Calculated properties

Q: What does r2SCAN+U give for orthorhombic KFeO2 in Immm, No. 71?
A: The computed energy gap is 3.0 eV.

Q: What does DFT (r2SCAN) give for tetragonal Hf2Co3NiSi4 in P-4m2, No. 115?
A: The bulk modulus K is 198 GPa.

Task: estimate the DFT (r2SCAN) result for tetragonal Rb2Nb2F11 in I4/mmm, No. 139 (remark: the magnetic order is undecided).
Answer: net spin moment 0.1 μ_B/atom

Task: estimate the hybrid DFT (HSE06) result for trigonal Ga2SnTeSe2 in P3m1, No. 156.
Answer: computed minimum direct band gap 1.12 eV

Task: estimate the DFT (PBE) result for hexagonal DyPtP in P-6m2, No. 187.
Answer: formation energy -1.4 eV per atom

Task: estimate the PET-MAD, harmonic (on a structure that the potential relaxed and DFT didn't) result for orthorhombic La2O3F in Pmm2, No. 25.
Answer: minimum optical mode frequency at Γ from a machine-learning force field (MLFF, imaginary modes negative) -9 cm^-1, highest zone-centre mode wavenumber from an ML force field neglecting LO/TO splitting 846 cm^-1, MLIP-predicted frequency of the softest cell-doubling mode (negative for an unstable mode) -32 cm^-1, most negative phonon frequency (MLIP, 0 if no imaginary modes) -32 cm^-1 and highest phonon wavenumber calculated with a machine-learning force field 881 cm^-1

Q: What does r2SCANh give for tetragonal LuTaO4 in I41md, No. 109?
A: The formation energy is -3.5 eV per atom.

Task: estimate the r2SCAN linear response result for hexagonal NiO in P63/mmc, No. 194 (transition: Néel).
Answer: Curie-Weiss temperature from linear response -467 K, spin-wave bandwidth (linear response) 177 meV and spin-wave speed c from linear-response exchange parameters 55.0 km/s
Measurements on NiO (Fm-3m) find a Curie-Weiss temperature of -1310 K and a highest magnon energy of 117 meV (roughly, at 78 K, by inelastic neutron scattering, on a crystal with four domains).

Task: estimate the PBE+U result for perovskite GdCrO3.
Answer: V/N 12 Å³/atom
Experimentally, it has a volume of 11.13 Å³/atom (diffraction).

Q: What does DFT (r2SCAN) give for cubic PdSe2 in Pa-3, No. 205?
A: The bulk modulus K is 91 GPa.

Q: What does DFT (PBE) give for orthorhombic Ta3W3B2P4 in Amm2, No. 38 (nonmagnetic calculation)?
A: The V/N is 14 Å³/atom.

Q: What does DFT (PBE) give for trigonal Rb3ScBr6 in P-31c, No. 163?
A: The computed energy gap is 3.4 eV.